{"compound": "Be3 Co4 Si1", "space_group": "Im-3m", "system": "spin-orbit: if heavy", "method": "r²SCAN", "r2SCAN resistivity of a square wire of width 8 nm at 300 K, including any spin-orbit correction [micro-ohm cm]": 13.7}
{"compound": "LiVO3", "space_group": "Cc", "experiment": "LiVO3 (monoclinic, C2/c): density 3.0005 g/cm³", "method": "r²SCAN", "density [g/cm³]": 2.31, "E_compound − E_competing phases [meV/atom]": 27, "cohesive energy per atom [eV/atom]": 5.44}
{"compound": "(112)-oriented ordered Ta0.5Nb0.5As surface", "space_group": "Imm2", "method": "r2SCAN+rVV10", "E_surf [J/m^2]": 2.24}
{"compound": "Be3 Re1", "space_group": "Pm-3m", "method": "GGA-PBEsol", "magnetization M [μ_B/atom]": 0.00}
{"compound": "(12-32)-oriented As7 Li1 Na6 S14 Sc14 surface", "space_group": "P-3", "method": "r2SCAN+rVV10", "ionization potential (IP) [eV]": 4.48}
{"compound": "Ga1 Li1 Nb1 Rh1", "space_group": "F-43m", "method": "r²SCAN", "magnetization M [μ_B/atom]": 0.00}
{"compound": "CaYNi2H6", "space_group": "Fm-3m", "system": "spin-orbit: if heavy", "method": "r²SCAN", "r2SCAN resistivity of a square wire of width 8 nm at 300 K, including any spin-orbit correction [micro-ohm cm]": 17.0}
{"compound": "LiBiS2", "space_group": "I41/amd", "system": "(100) surface", "method": "r²SCAN", "ionization potential (IP) [eV]": 5.10}
{"compound": "Bi5 Pd3 Te1", "space_group": "P3m1", "method": "linear response in r2SCAN", "e-ph coupling parameter λ from the r²SCAN meta-GGA": 0.46}
{"compound": "SrNiO3 (strontium nickelate)", "space_group": "R32", "method": "r2SCAN+U+rVV10", "density [g/cm³]": 5.65, "E_compound − E_competing phases [meV/atom]": 54}
{"compound": "FeCoPt2", "space_group": "P4/mmm", "method": "r²SCAN", "density [g/cm³]": 15.35, "E_compound − E_competing phases [meV/atom]": -29, "cohesive energy per atom [eV/atom]": 5.46, "total DOS at the Fermi energy [per eV per atom]": 0.42}
{"compound": "In2AlN3", "space_group": "Cc", "method": "r2SCANh", "formation enthalpy [eV/atom]": -0.57}
{"compound": "(100)-oriented Cd1 O4 Sc2 surface", "space_group": "Fd-3m", "method": "r²SCAN", "remark": "may be polar", "E_surf [J/m^2]": 1.65}
{"compound": "Bi1 O6 V1 W1", "space_group": "Pna21", "method": "r2SCAN+U", "magnetization M [μ_B/atom]": 0.22}
{"compound": "Pd1 Se3 Si1", "space_group": "C2/m", "method": "r2SCAN+rVV10", "shear modulus G [GPa]": 13, "Young's modulus (Y) [GPa]": 32}
{"compound": "(100)-oriented Sb2 Si1 Ta5 surface", "space_group": "I4/mcm", "method": "r2SCAN+rVV10", "work function [eV]": 4.23}
{"compound": "BaSnO3 (barium metastannate)", "space_group": "P63/mmc", "experiment": "BaSnO3 (Pm-3m): volume 13.87 Å³/atom (diffraction)", "method": "HSE06", "average volume per atom [Å³/atom]": 14.6}
{"compound": "PbNb2O6", "space_group": "Pbcn", "experiment": "PbNb2O6 (Amm2): static permittivity 225 (piezoelectric ceramic)", "method": "HSE06", "εs": 36.3}
{"compound": "Hf1 W3", "space_group": "Immm", "method": "r²SCAN", "density [g/cm³]": 17.90, "E_compound − E_competing phases [meV/atom]": 176, "cohesive energy per atom [eV/atom]": 7.52, "total DOS at the Fermi energy [per eV per atom]": 0.68}
{"compound": "F1 S1 Sb1", "space_group": "P21/c", "method": "r2SCAN+rVV10", "shear modulus G [GPa]": 17, "Young's modulus (Y) [GPa]": 39}
{"compound": "C6 Cs2 K4 Pd3", "space_group": "C2/m", "method": "r²SCAN", "formation enthalpy [eV/atom]": -0.06}
{"compound": "FeAlN2", "space_group": "P-4m2", "method": "r²SCAN", "maximum local moment m_max [μB]": 3.26, "μ0M [T]": 0.00, "energetic preference for ferromagnetism over the lowest-lying alternative ordering [meV per magnetic atom]": -678}
{"compound": "ordered Zr0.5Ti0.5O2", "space_group": "P2/c", "system": "temperature: 300", "method": "r²SCAN", "phonon thermal conductivity κph in the direction where it is highest, from the Boltzmann equation with r2SCAN at 300 K [W/(m K)]": 8.10, "r2SCAN-BTE orientationally averaged lattice thermal conductivity at 300 K in the isotopically pure limit [W/(m K)]": 6.51, "four-phonon scattering fraction for heat-carrying modes at 300 K from the Boltzmann transport equation with r2SCAN [%]": 5.9, "Λ at κ_cum/κL = 0.5 (r2SCAN phonon BTE, 300 K) [nm]": 13.5, "r2SCAN phonon thermal conductivity in the a direction at 300 K from Boltzmann transport theory [W/(m K)]": 6.93, "lattice thermal conductivity along the b axis at 300 K (BTE, r2SCAN) [W/(m K)]": 4.65}
{"compound": "Hf3V4O16", "space_group": "I-42d", "method": "r2SCAN+U", "density [g/cm³]": 5.79, "E_compound − E_competing phases [meV/atom]": 61}
{"compound": "H4 N4 Tc1 V1", "space_group": "Pmma", "method": "r2SCAN+rVV10", "average volume per atom [Å³/atom]": 7.6}
{"compound": "Ba2 Sb4 Si1", "space_group": "I-42d", "system": "temperature: 300, carriers: electrons, doping: 19", "method": "r²SCAN", "second-best-axis μn at 300 K computed with AMSET [cm²/(V s)]": 41, "ratio of POP to total scattering rate for electrons in the pristine crystal at T = 300 K [%]": 97, "intrinsic electron–polar-phonon scattering rate at 300 K [per ps]": 77.9, "AMSET carrier mobility at an n-type doping level of 10¹⁹ cm⁻³ and T = 300 K [cm²/(V s)]": 32, "electrical conductivity σ calculated with AMSET for 10¹⁹ cm⁻³ electron doping at 300 K [S/cm]": 51, "maximum n-type power factor along the best axis at 300 K (AMSET) [μW/(cm K²)]": 12.5}
{"compound": "Pt4AgIn5", "space_group": "P3m1", "method": "r²SCAN", "density [g/cm³]": 12.23, "E_compound − E_competing phases [meV/atom]": 56, "cohesive energy per atom [eV/atom]": 4.25, "total DOS at the Fermi energy [per eV per atom]": 0.33}
{"compound": "(100)-oriented Hf1 Lu2 S5 surface", "space_group": "C2/m", "method": "r2SCAN+rVV10", "ionization potential (IP) [eV]": 6.38}
{"compound": "GeSe (germanium(II) selenide)", "space_group": "Cmc21", "experiment": "GeSe (Pnma): band gap 1.08 eV (powder, optical reflectance)", "method": "HSE06 with spin-orbit coupling", "calculated band gap [eV]": 1.03}
{"compound": "O24 Sn13", "space_group": "P42/m", "method": "HSE06", "calculated minimum direct band gap [eV]": 1.51}
{"compound": "Ca3 In2 O12 Si3", "space_group": "Ia-3d", "method": "r2SCAN, without spin-orbit coupling, over all directions", "electron effective mass [m₀]": 0.44}
{"compound": "YRhN2", "space_group": "R-3m", "method": "r²SCAN", "density [g/cm³]": 7.94, "E_compound − E_competing phases [meV/atom]": 127, "cohesive energy per atom [eV/atom]": 5.64}